We ran HISS on YRu2Ge2 (yttrium ruthenium germanide) (I4/mmm) (remark: without LO-TO splitting) and found that its highest zone-center phonon is 314 cm⁻¹.

When ordered Hg0.5Zn0.5S0.5Se0.5 (R3m) is calculated with GGA-PBEsol (remark: without LO-TO splitting), the highest zone-center phonon is 295 cm⁻¹.

We ran HISS on NaIn2BiI6 (sodium indium bismuth iodide) (R3) (remark: without LO-TO splitting) and found that its highest zone-center phonon is 124 cm⁻¹.

We ran GGA-PBEsol on TiGeO4 (Cmmm) (cell parameters taken from HfGeO4) (remark: without LO-TO splitting) and found that its highest zone-center phonon is 690 cm⁻¹.

We ran SevenNet-l3i5 (machine-learned potential) on intermetallic Fe3Ni (P6_3/mmc) (remark: not the ground state; without LO-TO splitting) and found that its highest zone-center phonon is 236 cm⁻¹.

We ran GGA-PBEsol on intermetallic LaZnGa (Imm2) (remark: without LO-TO splitting) and found that its highest zone-center phonon is 193 cm⁻¹.

When TaWSe3Te (P3m1) is calculated with r2SCAN+D3(BJ) (remark: without LO-TO splitting), the highest zone-center phonon is 294 cm⁻¹.

We ran rVV10 on MnSnS4 (manganese tin sulfide) (P2/m) (sheared by +4.5% between the [010] and [001] axes) (remark: without LO-TO splitting) and found that its highest zone-center phonon is 321 cm⁻¹.

When intermetallic AuZn3 (Pm-3m) is calculated with r²SCAN (remark: without LO-TO splitting), the highest zone-center phonon is 177 cm⁻¹.

We ran r²SCAN on AgGa2SbTe2 (I-4m2) (on the lattice of AgGa2AsTe2) (remark: without LO-TO splitting) and found that its highest zone-center phonon is 244 cm⁻¹.

We ran GGA-PBEsol on Cu3AsSe3S (R3m) (at 2 GPa) (remark: without LO-TO splitting) and found that its highest zone-center phonon is 324 cm⁻¹.

When In3N2P (P3m1) (+1% uniaxial strain along [11-20]) is calculated with SevenNet-0 (machine-learned potential) (remark: without LO-TO splitting), the highest zone-center phonon is 477 cm⁻¹.

When Pd2AuSn (Fm-3m) is calculated with GGA-PBEsol (remark: without LO-TO splitting), the highest zone-center phonon is 162 cm⁻¹.

We ran r²SCAN on Ti2CuGe (titanium copper germanide) (P4/mmm) (+0.5% biaxial strain parallel to (001)) (remark: without LO-TO splitting) and found that its highest zone-center phonon is 326 cm⁻¹.

We ran GGA-PBEsol on Li3PSe4 (P-43m) (remark: without LO-TO splitting) and found that its highest zone-center phonon is 462 cm⁻¹.

We ran r²SCAN on high-pressure clinoenstatite (MgSiO3) (C2/c) (P = 4 GPa) (remark: without LO-TO splitting) and found that its highest zone-center phonon is 1093 cm⁻¹. As measured, MgSiO3 (R-3) at ambient pressure has a highest zone-centre phonon of 802 cm⁻¹ (powder, 293 K, Raman spectroscopy).